r2SCAN predicts that Ca2ScIO6 in R3 (remark: without LO-TO splitting) has a highest phonon wavenumber at q = 0 (without LO–TO splitting) of 659 cm^-1. PBEsol gives In4Sb3P in Cm (+1% uniaxial strain along [001]) (remark: without LO-TO splitting) a highest phonon wavenumber at q = 0 (without LO–TO splitting) of 279 cm^-1. PBEsol gives bismuth niobium oxide (BiNbO4) in P2/c (fixed InNbO4 cell) (remark: without LO-TO splitting) a highest phonon wavenumber at q = 0 (without LO–TO splitting) of 790 cm^-1. As measured, unstrained BiNbO4 (Pnna) has a highest zone-centre phonon of 894 cm⁻¹ (powder, Raman scattering at room temperature). PBEsol predicts that Ga2Al2As2PSb in P2 (remark: without LO-TO splitting) has a highest phonon wavenumber at q = 0 (without LO–TO splitting) of 389 cm^-1. r2SCAN+rVV10 gives ZrW2S5Se in Cm (remark: without LO-TO splitting) a highest phonon wavenumber at q = 0 (without LO–TO splitting) of 429 cm^-1. r2SCAN predicts that γ''-NbNi3 (remark: without LO-TO splitting) has a highest phonon wavenumber at q = 0 (without LO–TO splitting) of 243 cm^-1. r2SCAN+D3(BJ)-ATM gives ZnTe in F-43m (+3% shear strain between [001] and [110]) (remark: without LO-TO splitting) a highest phonon wavenumber at q = 0 (without LO–TO splitting) of 183 cm^-1. Experiment gives unstrained ZnTe (zinc blende, F-43m) a highest zone-centre phonon of 177 cm⁻¹ (single crystal, 300 K, off-resonance Raman). PBEsol predicts that MgNi intermetallic in P4/mmm (remark: without LO-TO splitting) has a highest phonon wavenumber at q = 0 (without LO–TO splitting) of 292 cm^-1. PET-OMAD-S (machine-learned potential) gives BeAg2GeTe3Se in P1 (ε_biax = +1.5% in the (001) plane) (remark: without LO-TO splitting) a highest phonon wavenumber at q = 0 (without LO–TO splitting) of 464 cm^-1. MACE-MPA-0 (machine-learned potential) gives VAuGa intermetallic in P-62m (remark: not the ground state; doubtful: it relaxed to a cell whose proportions differ from the given one's by over 8%; without LO-TO splitting) a highest phonon wavenumber at q = 0 (without LO–TO splitting) of 179 cm^-1. PET-OMAD-S (machine-learned potential) gives ordered GaAs0.8Sb0.2 in Imm2 (remark: without LO-TO splitting) a highest phonon wavenumber at q = 0 (without LO–TO splitting) of 255 cm^-1. SevenNet-0 (machine-learned potential) gives VB2 in R-3m (+1.6% uniaxial strain along [0001]) (remark: without LO-TO splitting) a highest phonon wavenumber at q = 0 (without LO–TO splitting) of 972 cm^-1. PET-MAD-S 1.6+D3(BJ) (machine-learned potential) gives magnesium cadmium mercury sulfide (Mg2CdHg4S7) in R3m (ε_biax = +1.5% in the (0001) plane) (remark: without LO-TO splitting) a highest phonon wavenumber at q = 0 (without LO–TO splitting) of 370 cm^-1. PBEsol predicts that Be5STe4 in R3m (-1% biaxial strain in the (10-10) plane) (remark: without LO-TO splitting) has a highest phonon wavenumber at q = 0 (without LO–TO splitting) of 604 cm^-1. PET-OMAD-S (machine-learned potential) predicts that zinc gallium silicide (ZnGa3Si4) in Imm2 (remark: without LO-TO splitting) has a highest phonon wavenumber at q = 0 (without LO–TO splitting) of 330 cm^-1. HSE06 predicts that Ru3AgNi2 in P3m1 (remark: doubtful; without LO-TO splitting) has a highest phonon wavenumber at q = 0 (without LO–TO splitting) of 290 cm^-1. LDA gives cobalt platinum silicide (CoPtSi4) in P4/mmm (remark: without LO-TO splitting) a highest phonon wavenumber at q = 0 (without LO–TO splitting) of 424 cm^-1. SevenNet-l3i5 (machine-learned potential) gives calcium gold fluoride (CaAuF5) in P-1 (remark: without LO-TO splitting) a highest phonon wavenumber at q = 0 (without LO–TO splitting) of 565 cm^-1. HSE06 gives gadolinium scandium oxide (Gd3ScO) in Pm-3m (remark: not the ground state; without LO-TO splitting) a highest phonon wavenumber at q = 0 (without LO–TO splitting) of 254 cm^-1. HSE06 predicts that RuPtO4 in Cmmm (-1.2% biaxial strain in the (001) plane) (remark: doubtful: the run may have ended in a false, metastable or unconverged electronic or spin state; without LO-TO splitting) has a highest phonon wavenumber at q = 0 (without LO–TO splitting) of 803 cm^-1. PBEsol gives Lu2RhNi intermetallic in P4/mmm (remark: without LO-TO splitting) a highest phonon wavenumber at q = 0 (without LO–TO splitting) of 151 cm^-1. PBEsol gives NbV2Mo intermetallic in F-43m (remark: without LO-TO splitting) a highest phonon wavenumber at q = 0 (without LO–TO splitting) of 267 cm^-1. r2SCAN predicts that AlBP2 in R3m (ε = +2% along [0001], all other strain components zero) (remark: without LO-TO splitting) has a highest phonon wavenumber at q = 0 (without LO–TO splitting) of 686 cm^-1. PBEsol gives MgGa2GeO6 in R3 (fixed MgGa2SnO6 cell) (remark: without LO-TO splitting) a highest phonon wavenumber at q = 0 (without LO–TO splitting) of 606 cm^-1.